Computed values

Crystal	Space group	Functional	Remark	Computed E_gap [eV]	lab value
Mo2SBr2	Cmcm	r2SCAN+rVV10	-	1.20	band gap = 1.64 eV (292 K, scanning tunnelling spectroscopy)
C8H8Cd2N16	P21/c	r2SCAN+rVV10	-	1.86	-
Sr2LuRhO6	P21/c	hybrid DFT (HSE06)	-	0.83	-
AgW2O2Br6	Cm	hybrid DFT (HSE06)	-	0.00	-
Cs3K2CuP2	R-3m	r2SCAN+rVV10	-	1.54	-
AgPSe3	C2/m	GW (G₀W₀@r2SCAN)	-	1.58	-
Rb3Sm2YTe6	C2/m	r2SCAN+rVV10	4f levels left out	1.56	-
Ag4SnTe5	I4/m	hybrid DFT (HSE06)	-	0.00	-
CsInBiH	P3m1	hybrid DFT (HSE06)	-	0.46	-
VO(PO4)	P4/n	GW (G₀W₀@r2SCAN)	-	3.57	-
La2Pt3AlSi4	P-4m2	DFT (r2SCAN)	-	0.00	-
K3NaZn2F9	P-3m1	hybrid DFT (HSE06)	-	0.00	-
V5F11	P21/c	r2SCAN+U	-	0.33	-
C14H18N4O12Zn	P-1	hybrid DFT (HSE06)	-	3.83	-
TlUF6	Fm-3m	hybrid DFT (HSE06)	-	4.35	-
Na2YVF8	Cmmm	hybrid DFT (HSE06)	-	3.67	-
GeVTe6	C2/m	hybrid DFT (HSE06)	-	0.38	-
CsK2Ag3Bi2	R-3m	hybrid DFT (HSE06)	-	1.42	-
Y4AgGa12	Im-3m	DFT (r2SCAN)	-	0.00	-
Rb2CuRhBr6	P-3m1	hybrid DFT (HSE06)	-	1.59	-
YCoSn	Pnma	DFT (r2SCAN)	-	0.00	-
C30H30N2O16Y2	P-1	hybrid DFT (HSE06)	-	4.39	-
Zr4MoAu3	P4/mmm	DFT (r2SCAN)	-	0.00	-
Sc4SiSe3	P2/c	hybrid DFT (HSE06)	-	0.00	-